Computed values

We ran PET-OMAD-S (machine-learned potential) on TiNbAl6 (Cmme) (at 8 GPa) and found that its mean atomic volume is 14.7 Å^3/atom.
We ran CHGNet 0.3.0 (machine-learned potential) on Cs2ReF6 (P-3m1) (-0.75% biaxial strain in the (0001) plane) and found that its mean atomic volume is 20.1 Å^3/atom.
When chalcopyrite CuGaS2 (I-42d) (-2% uniaxial strain along [110]) is calculated with r²SCAN, the mean atomic volume is 18.4 Å^3/atom. Experimentally, unstrained CuGaS2 (I-42d) has a volume of 18.75 Å³/atom (diffraction).
We ran r²SCAN on Eu2Zn7Al (P-4m2) (+2% uniaxial strain along [110]) and found that its mean atomic volume is 19.3 Å^3/atom.
When La3Ru2Pb3 (C2/m) is calculated with MS-B86bl, the mean atomic volume is 26.8 Å^3/atom.
We ran GGA-PBEsol on HfZrCu2Ga2 (P-6m2) (-0.5% uniaxial strain along [0001]) and found that its mean atomic volume is 15.9 Å^3/atom.
When Ba2Ni2Sn (C2/c) is calculated with GGA-PBEsol, the mean atomic volume is 24.3 Å^3/atom.
When CuAgBiF8 (Cm) (-0.75% uniaxial strain along [100]) is calculated with GGA-PBEsol, the mean atomic volume is 15.0 Å^3/atom.
We ran mBEEF on Co2PdSiO4 (Fmm2) and found that its mean atomic volume is 12.0 Å^3/atom.
When SbOCl (P4/nmm) is calculated with GGA-PBEsol, the mean atomic volume is 17.6 Å^3/atom. Measurements on SbOCl (P21/c) find a volume of 22.66 Å³/atom (diffraction).
We ran OFR2 on Ag6InSb (I4/mmm) and found that its mean atomic volume is 18.7 Å^3/atom.
When ScAgSi (P-62m) is calculated with rev-vdW-DF2, the mean atomic volume is 17.8 Å^3/atom.
When Au5Co (Cmmm) (spins alternating (010) planes) is calculated with GGA-PBEsol, the mean atomic volume is 16.1 Å^3/atom.
When CrB-type TaB is calculated with TM, the mean atomic volume is 11.2 Å^3/atom. Measurements on it find a volume of 11.21 Å³/atom (diffraction).
We ran PET-OMat-S (machine-learned potential) on Nb5C4N (R-3m) and found that its mean atomic volume is 11.4 Å^3/atom.
When C14H10N2 (P21/c) (at 1 GPa) is calculated with SCAN+rVV10, the mean atomic volume is 8.3 Å^3/atom. As measured, C14H10N2 (P21/c) at ambient pressure has a volume of 9.51 Å³/atom (296 K, diffraction).